Simulation summary

Task: estimate the r²SCAN result for Ruddlesden–Popper Sr₃V₂O₇ (#139) (under uniaxial strain of +2.4% in the [100] direction).
Answer: net moment 0.17 μB/atom

Q: What does PBEsol give for MnFe3PtNi (Pmm2) (at 5 GPa) (remark: doubtful)?
A: The net moment is 0.93 μB/atom.

Task: estimate the r²SCAN result for VMnFeMg (F-43m) (remark: doubtful).
Answer: net moment 0.98 μB/atom

Task: estimate the r²SCAN result for TaCo2 (Fd-3m) (-1.5% biaxial strain in the (001) plane).
Answer: net moment 1.04 μB/atom

Q: What does OFR2 give for fcc Ni ((110)-plane biaxial strain: +1%)?
A: The net moment is 0.67 μB/atom.
Experiment gives unstrained Ni (Fm-3m) a saturation moment per atom of 0.606 μB (extrapolated to 0 K).

Q: What does MS1 give for MnCu3Zn4 (P4/mmm)?
A: The net moment is 0.35 μB/atom.

Q: What does PBEsol give for Pu2SOF2 (P-4m2) (P-4m2 order with 67% unlike pairs)?
A: The net moment is 1.67 μB/atom.

Q: What does r²SCAN give for MnRhAgSn (#216)?
A: The net moment is 1.06 μB/atom.

Task: estimate the HSE06 result for Ba2RuFeO6 (P4/mmm) (P4/mmm order with 67% unlike pairs).
Answer: net moment 0.80 μB/atom

Q: What does GAM give for ZrFeCo₄ (#216) ((001)-plane biaxial strain: -3.6%)?
A: The net moment is 1.37 μB/atom.

Task: estimate the PBEsol result for Cu₄CoAl₅ (#123).
Answer: net moment 0.04 μB/atom

Task: estimate the PBEsol+SOC result for Fe₂CrMn (#225) (remark: doubtful).
Answer: net moment 1.30 μB/atom

Q: What does LDA give for Heusler MnCo₂Si (#225) ((001)-plane biaxial strain: +1.6%)?
A: The net moment is 1.25 μB/atom.
As measured, unstrained MnCo2Si (L2_1 full Heusler, Fm-3m) has a saturation moment per atom of 1.268 μB (4 K, neutron diffraction).

Task: estimate the PBEsol result for FeCo₃B₄ (#6) (under uniaxial strain of -2.25% in the [010] direction).
Answer: net moment 0.11 μB/atom

Task: estimate the HSE06 result for CoC4N2H4I2 (Cmmm).
Answer: net moment 0.08 μB/atom

Task: estimate the r²SCAN result for TiIrO3 (R-3m) (remark: doubtful: it relaxed to a cell whose proportions differ from the given one's by over 8%).
Answer: net moment 0.19 μB/atom